Calculated properties

Bi12O20Sn [I23, #197], -2.4% uniaxial strain along [111] / r²SCAN / V/N 16.2 Å³/atom
LaPt3Rh2 [Cmmm, #65] / r2SCAN+SOC / V/N 18.1 Å³/atom
BeS4SeZn4 [R3m, #160] / PET-OMAD-S+D3(BJ) (machine-learned potential) / V/N 18.3 Å³/atom
C2PSV4 [P-6m2, #187] / SOGGA11 / V/N 11.6 Å³/atom
Bi2NaO6Sc [R3, #146], -1.5% biaxial strain in the (0001) plane / PBEsol / V/N 13.8 Å³/atom
Ru2V3W [P4/mmm, #123] / SG4 / V/N 13.5 Å³/atom
NbSnZr [I4/mmm, #139] / PET-OMat-S (machine-learned potential) / V/N 21.5 Å³/atom
Al4CuNiPt2 [Cmmm, #65] / r²SCAN / V/N 13.4 Å³/atom
hexagonal lanthanum oxide, +1.6% biaxial strain in the (10-10) plane / PET-OMat-S (machine-learned potential) / V/N 16.8 Å³/atom; vs experiment: unstrained La2O3 (Ia-3): volume = 18.62 Å³/atom (diffraction)
RuTi2 [P4/mmm, #123] / r²SCAN / V/N 15.3 Å³/atom
Ni4MnGe3 [Im-3m] / HSE06 (remark: not the ground state) / V/N 12.3 Å³/atom
CaPdSn [P4/nmm, #129] / LDA / V/N 23.0 Å³/atom